First-principles data

La6MnZnN2 in I4/mmm, No. 139, under biaxial strain of -2.4% in the (110) plane / MACE-MPA-0 (machine-learned potential) / strain energy 7.443 meV per atom / direction-averaged in-plane stress σip (positive for tension) -1.975 GPa
InAlPSb in P2221, No. 17 / DFT (LDA) (remark: without LO-TO splitting) / highest Γ-point phonon frequency 377 cm^-1
VMoSe4 in P-6m2, No. 187 / BEEF-vdW / magnetic moment 0.16 μB per atom
Ta3Ga in Pm-3n, No. 223 / DFT-HSE06 / calculated bandgap energy 0.00 eV
NiAuAl2 in R3m / DFT-PBEsol / DOS near EF (about ±0.2 eV) 0.496 states/eV per atom / Fermi-surface average of vF 5.177 10⁵ m/s / polycrystalline shear modulus in the Voigt-Reuss-Hill approximation 38.92 GPa / aggregate Young's modulus Y (VRH) 106.0 GPa / elastic stiffness constant C11 154.4 GPa / elastic stiffness constant C12 108.3 GPa
CsRbThBaS4 in P2/m / DFT-PBEsol (remark: without LO-TO splitting) / highest Γ-point phonon frequency 279 cm^-1
Be2SSe in P-4m2, No. 115 / DFT-PBEsol / calculated bandgap energy 2.31 eV
Au4Li in I4/mmm, No. 139 / DFT-HSE06 / mean atomic volume 16.6 Å^3/atom
Rh3Cu2In in P4/mmm, No. 123 / r²SCAN+D3(BJ) / magnetic moment 0.28 μB per atom
Na2ZnGeSeS3 in Cm, No. 8 / DFT-r2SCAN / conduction-band effective mass 0.28 m_0
MoWSi4 in Cmmm, No. 65, constrained to the MoWGe4 lattice / DFT (LDA) / DOS near EF (about ±0.2 eV) 0.129 states/eV per atom
ZnAu2F8 in C2/m, No. 12 / r²SCAN+rVV10 / ρ_calc 6.873 g/cm³ / average nearest-neighbor distance ⟨dNN⟩ 1.937 angstrom / cell length a 8.924 angstrom / unit cell dimension b 6.418 angstrom / c 5.262 angstrom / angle β between the conventional lattice vectors a and c 101.5 degrees
PbGe5 in P-4m2, No. 115 / DFT-PBEsol / E_f 0.14 eV per atom
YAuCuSi2 in I-4m2, No. 119 / r²SCAN-L / E_f -0.52 eV per atom
Y2GaC in R-3m, No. 166 / DFT-PBEsol / DOS near EF (about ±0.2 eV) 0.888 states/eV per atom / Fermi-surface average of vF 2.988 10⁵ m/s / polycrystalline shear modulus in the Voigt-Reuss-Hill approximation 35.59 GPa / aggregate Young's modulus Y (VRH) 91.34 GPa / elastic stiffness constant C11 143.6 GPa / elastic stiffness constant C12 47.66 GPa
CrNi in P4/mmm / DFT-HSE06 / E_f 0.76 eV per atom
Li2MgHgAs2 in P-4m2, No. 115 / DFT-PBEsol / polycrystalline shear modulus in the Voigt-Reuss-Hill approximation 31.74 GPa / aggregate Young's modulus Y (VRH) 78.70 GPa / elastic stiffness constant C11 96.92 GPa / elastic stiffness constant C12 25.26 GPa / elastic stiffness constant C13 30.66 GPa / elastic stiffness constant C33 87.01 GPa
Ti2Ni2GeSi in P4mm, No. 99 / DFT-r2SCAN / E_f -0.72 eV per atom
Zn2LaSi2 in P4/mmm, No. 123 / DFT-HSE06 (remark: without LO-TO splitting) / highest Γ-point phonon frequency 442 cm^-1
Sc5GaN6 in P2/m, No. 10 / DFT-PBEsol / polycrystalline shear modulus in the Voigt-Reuss-Hill approximation 144.0 GPa / aggregate Young's modulus Y (VRH) 352.3 GPa / Poisson's ratio νH in the Hill approximation 0.223 / longitudinal sound velocity vl (polycrystalline) 9.166 km s⁻¹ / polycrystalline transverse sound velocity 5.471 km s⁻¹
Sr2Ir2AlSi in P4mm, No. 99 / DFT (LDA) / mean atomic volume 21.9 Å^3/atom
RbAg2YCl6 in R-3, No. 148 / r²SCAN+SOC (remark: doubtful) / orientationally averaged effective hole mass (harmonic average) 3.909 m_0
Mg2SiO4 in P-3m1, No. 164, under uniaxial strain of -1.2% in the [1-100] direction / SevenNet-l3i5 (machine-learned potential) / mean atomic volume 10.7 Å^3/atom [experiment: unstrained Mg2SiO4 (Pnma): volume 10.37 Å³/atom (diffraction)]
In3AsS2Se4 in Cm, No. 8, constrained to the Sb3AsS2Se4 lattice / HSE06+D3(BJ) / calculated lowest direct band-gap energy E_dir 1.246 eV